DFT results

| Compound | Space group | System | Method | Remark | Result | measured |
|---|---|---|---|---|---|---|
| Y3AlSe2 | Immm | - | DFT (PBEsol) | - | lowest Γ-point phonon frequency excluding acoustic modes (imaginary reported as negative) 79.58 1/cm | - |
| Fe2Pt3Ni | P4/mmm | (110) surface, 3.8 Å film | HSE06 hybrid DFT | doubtful: the run may have ended in a false, metastable or unconverged electronic or spin state | mean density of states in a window of roughly ±0.2 eV centred on EF 0.310 states/eV per atom; spin polarization near EF -32.13 %; largest on-site spin moment 3.676 μB | - |
| 1T-SiTe2 | - | Ir replacing Si, 1 in 9 | r2SCAN meta-GGA | doubtful: it includes the strain energy of another functional's geometry | energy of substitution -1.88 eV | - |
| triclinic ordered AlAs0.625Sb0.375 | P1 | Ge replacing Sb (site 3 of 3), 1 in 6 | WC | doubtful: it includes the strain energy of another functional's geometry | energy of substitution 0.76 eV | - |
| MgZn3O4 | Pmc21 | - | PBEsol+U | - | calculated largest eigenvalue gap in the neighborhood of the Fermi level 1.788 eV; calculated energy separation between the highest filled and lowest empty states 1.788 eV | MgZn3O4 (alloy, P63mc): band gap 3.83 eV (film, optical absorption) |
| triclinic Ga5BAs6 | P1 | Sb replacing As (site 5 of 6), 1 in 24 | r2SCAN50 | - | calculated largest eigenvalue gap in the neighborhood of the Fermi level 3.400 eV; calculated energy separation between the highest filled and lowest empty states 3.400 eV | - |
| tetragonal Al4P2AsSb | I-4 | neutral antisite As on the Sb sublattice, 40-atom cell, from the pure elements | AM05 | doubtful: it includes the strain energy of another functional's geometry | E_f -0.74 eV | - |
| ZnGa8Al2 | Cmmm | Hg substituting for Al, 1 in 6 | DFT (PBEsol) | doubtful: it relaxed to a cell whose proportions differ from the given one's by over 8% | energy of substitution 0.19 eV | - |